* trigonal GaInSTe (P3̄m1): PET-MAD-S 1.6+D3(BJ) (machine-learned potential) compression modulus 29 GPa
* CaRh3GaGe (P-6m2): HSE06 hybrid DFT average volume per atom 17.1 A^3/atom
* cubic BN: DFT (PBEsol) average volume per atom 5.9 A^3/atom; vs measured: volume 5.91 Å³/atom (diffraction)
* MnCo2Sn (Fm-3m), +1.5% biaxial strain in the (001) plane: PET-OMat-S (machine-learned potential) softest optical mode frequency at q = 0 (negative if unstable) 192.7 cm^-1
* triclinic CdZn₃Be₂Te₆ (P1): DFT (PBEsol) average volume per atom 26.7 A^3/atom
* hexagonal BiHgKF₆ (P6̄): DFT (PBEsol) (remark: without LO-TO splitting) highest Γ-point phonon frequency 390 cm^-1
* CuAl3P2Se2 (P-4m2), on the lattice of CuGa3P2Se2: r2SCAN meta-GGA average nearest-neighbor distance 2.382 angstrom, ⟨d⟩ from the Al site to its 4 NNs 2.386 angstrom
* rhombohedral PbHgO₃ (R3c): DFT (PBEsol) ΔH_f -0.65 eV per atom
* rhombohedral ZrSeH₂ (R3m): RPA@r2SCAN ΔH_f -0.87 eV per atom
* orthorhombic NiNb₅ (Cmmm), +1% biaxial strain in the (001) plane: r2SCAN meta-GGA average volume per atom 16.9 A^3/atom; vs measured: unstrained NiNb5 (Fd-3m): volume 16.44 Å³/atom (diffraction)
* rhombohedral AlGaNP (R3m), -0.5% biaxial strain in the (0001) plane: BLYP+D3(BJ) energy difference ΔE with respect to the unstrained lattice 0.554 meV atom⁻¹, half-trace of the in-plane stress tensor (compression negative) -1.077 GPa
* tetragonal Al₃Co₈C (P422): AM05 (remark: doubtful: it includes the strain energy of another functional's geometry) ΔH_f 0.16 eV per atom
* tetragonal CuIn₃Cl₄ (I4̄2m): mBEEF ΔH_f -0.75 eV per atom
* rhombohedral MoLi₃Se₃F₃ (R3): BEEF-vdW average volume per atom 17.4 A^3/atom
* rhombohedral Pb₃Ge₇ (R3m): DFT (PBEsol) average volume per atom 27.1 A^3/atom
* zinc-blende BeSe (F-43m), at 5 GPa: HSE06 hybrid DFT calculated direct band gap 5.850 eV; vs measured: BeSe (zincblende, F-43m) at ambient pressure: smallest direct gap 5.5 eV (direct gap at zone centre)
* tetragonal Ag₃Au (I4/mmm), -3% biaxial strain in the (001) plane, other dimensions held: EAM (force field) energy difference ΔE with respect to the unstrained lattice 27.07 meV atom⁻¹, half-trace of the in-plane stress tensor (compression negative) -9.487 GPa
* tetragonal ZnMg₃O₄ (P4/nmm), -2.25% biaxial strain in the (001) plane, other dimensions held: r2SCAN meta-GGA calculated electronic band gap 3.46 eV
* monoclinic Mo₂YLaN₆ (Pm), +1.2% uniaxial strain along [001]: M06-HF calculated direct band gap 7.875 eV
* orthorhombic CoCu₃ (Pmmm): rVV10 ΔH_f 0.12 eV per atom
* trigonal ZnMg₂O₃ (P3m1), at 3 GPa: N12-SX calculated direct band gap 3.965 eV
* Ta2Nb2AsP3 (Pmm2): PET-OMat-S (machine-learned potential) isotropic shear modulus μ (Hill approximation) 104.6 GPa, Hill-averaged Young's modulus 264.6 GPa, Voigt-Reuss-Hill Poisson ratio ν_VRH 0.265, longitudinal wave speed c_L in a polycrystal 6.021 km s⁻¹, transverse elastic wave velocity in the polycrystal 3.404 km s⁻¹, Debye temperature derived from elastic moduli 443.1 K
* orthorhombic PtTa₅ (Cmmm): DFT (PBEsol) compression modulus 228 GPa
* tetragonal Au₂RbCs (P4/mmm): PBE0 calculated direct band gap 2.580 eV